First-principles data

Task: estimate the RPBE result for an isolated sheet of ordered Sc₂S₁.₅Se₁.₅.
Answer: electron affinity (EA) 4.88 eV

Task: estimate the optB88-vdW result for a neutral C interstitial in Ti3MoAl8 (space group Amm2) (36-atom cell).
Answer: DOS within ~0.4 eV of E_F 0.561 states/eV per atom

Q: What does r2SCAN give for Rb₂Al₂As₂O₇ (space group Imm2, #44) (remark: doubtful)?
A: The hole effective mass (harmonic mean over directions) is 2.378 m0.

Task: estimate the PBEsol result for a neutral Zr-on-Hf antisite in Hf2ZrCN2 (space group P-3m1) (24-atom cell).
Answer: DOS within ~0.4 eV of E_F 0.281 states/eV per atom

Q: What does SevenNet-l3i5 (machine-learned potential) give for the (010) face of hafnium tantalum silicide (HfTaSi) (space group Ima2, #46) (9.5 Å film)?
A: The surface energy is 2.37 J/m^2.

Task: estimate the r2SCAN+D3(BJ) result for the (110) surface of LiZnP (space group F-43m) (14.2 Å film).
Answer: electron affinity (EA) 2.85 eV

Q: What does PBE0@PBE give for barium lead zinc oxide (Ba₂PbZn₃O₆) (space group C2, #5)?
A: The calculated band gap is 4.38 eV.

Task: estimate the LDA result for zincblende cadmium sulfide (remark: doubtful: it includes the strain energy of another functional's geometry).
Answer: formation energy per atom -0.65 eV atom⁻¹
Experimentally, it has a formation enthalpy of -148 kJ/mol (give or take 0.022, at 298 K, by oxide melt solution calorimetry).